DFT results

Task: estimate the DFT (r2SCAN) result for Al6Co4NiRh in Imm2, No. 44 (uniaxially strained by +0.5% along [001]).
Answer: net magnetization 0.2 μB/atom

Q: What does DFT (LDA) give for CoCu2Sc in P4/mmm, No. 123?
A: The D(E) averaged from about 0.2 eV below to about 0.2 eV above EF is 0.214 states/eV per atom and the mean magnitude of the group velocity on the Fermi surface is 3.477 10⁵ m/s.

Q: What does DFT (r2SCAN) give for CrIr6V in P4/mmm, No. 123?
A: The D(E) averaged from about 0.2 eV below to about 0.2 eV above EF is 0.665 states/eV per atom, the spin polarization ratio near the Fermi energy is 37.57 %, the maximum site-projected spin moment is 2.422 μ_B and the orbital magnetic moment μL of the most magnetic species is 0.032 μ_B.

Q: What does PBEsol+SOC give for AlLaSi2 in P-3m1, No. 164?
A: The D(E) averaged from about 0.2 eV below to about 0.2 eV above EF is 0.313 states/eV per atom.

Task: estimate the PET-OMAD-S (machine-learned potential) result for R-phase NiTi in P-3, No. 147 (+2% (0001) biaxial strain).
Answer: cell volume per atom 13 A^3/atom
In experiments on unstrained NiTi (P-3), the volume is 13.66 Å³/atom (diffraction).

Task: estimate the DFT (LDA) result for V6PdPt in Pm-3.
Answer: D(E) averaged from about 0.2 eV below to about 0.2 eV above EF 1.523 states/eV per atom

Q: What does r2SCAN+rVV10 give for Ga3Pt4Y2Zn in P-4m2, No. 115 (uniaxially strained by -3.6% along [110])?
A: The D(E) averaged from about 0.2 eV below to about 0.2 eV above EF is 0.396 states/eV per atom.

Task: estimate the PBE0@PBE result for Zn3Bi2S2Cl8 in C2/m.
Answer: calculated minimum direct energy gap 4.480 eV

Q: What does hybrid DFT (HSE06) give for Ca4S5Zn in R-3m, No. 166?
A: The calculated VBM–CBM gap is 3.4 eV.

Task: estimate the PET-OMAD-S (machine-learned potential) result for Al4NbPt2W2 in C222, No. 21.
Answer: formation energy -0.2 eV atom⁻¹

Task: estimate the N12 result for OTi2Zn in Cmcm, No. 63.
Answer: D(E) averaged from about 0.2 eV below to about 0.2 eV above EF 0.768 states/eV per atom

Task: estimate the DFT (r2SCAN) result for CoCuScSn in F-43m, No. 216.
Answer: formation energy -0.3 eV atom⁻¹

Q: What does PBEsol+DMFT give for GeSbTi6 in Pm-3, No. 200?
A: The largest lasting magnetic moment of any d shell in the paramagnetic regime is 0.301 μ_B, the highest instantaneous on-site magnetic moment of the d electrons is 1.686 μ_B and the mass enhancement m*/m is 1.296.

Task: estimate the DFT-PBEsol result for Hf3NiPt2Si3 in P3m1, No. 156.
Answer: modulus of rigidity (Hill average) 75.95 GPa, Hill-averaged Young's modulus 198.7 GPa, elastic constant C11 275.9 GPa, elastic constant C12 124.6 GPa and elastic constant C13 114.4 GPa

Task: estimate the DFT-PBEsol result for Cu12Si5 in R32.
Answer: D(E) averaged from about 0.4 eV below to about 0.4 eV above EF 0.290 states/eV per atom

Q: What does HISS give for Co2CuPd2 in I4mm, No. 107?
A: The net magnetization is 0.8 μB/atom.

Q: What does DFT-PBEsol give for NiPdSn4 in P4/mmm, No. 123?
A: The formation energy is -0.3 eV atom⁻¹.

Q: What does EAM (force field) give for CoNi4Pt3 in C2/m, No. 12?
A: The lowest optical-branch frequency at the BZ center (negative for an imaginary mode) is 55.45 cm^-1.

Q: What does hybrid DFT (HSE06) give for AgGe2P3 in Imm2, No. 44?
A: The modulus of rigidity (Hill average) is 41.87 GPa, the Hill-averaged Young's modulus is 107.0 GPa, the ν (Hill average) is 0.277, the longitudinal sound velocity vl (polycrystalline) is 5.445 km/s, the polycrystalline transverse sound velocity is 3.023 km/s and the Debye temperature from elastic constants is 363.9 K.

Q: What does DFT (LDA) give for AgAlMg2S4 in Ama2, No. 40 (remark: doubtful: it includes the strain energy of another functional's geometry)?
A: The formation energy is -1.2 eV atom⁻¹.

Task: estimate the DFT (r2SCAN) result for B8MnV5 in C2, No. 5 (-0.5% (100) biaxial strain).
Answer: D(E) averaged from about 0.4 eV below to about 0.4 eV above EF 0.354 states/eV per atom, spin polarization ratio near the Fermi energy 2.94 % and maximum site-projected spin moment 2.247 μ_B

Task: estimate the DFT-PBEsol result for Na9PTe3 in Pm-3m, No. 221 (remark: doubtful).
Answer: static εr 14

Task: estimate the DFT (r2SCAN) result for ZnSnCl6 in P-3.
Answer: formation energy -1.1 eV atom⁻¹

Task: estimate the DFT-PBEsol result for SeSn2 in P63/mmc, No. 194.
Answer: cell volume per atom 26 A^3/atom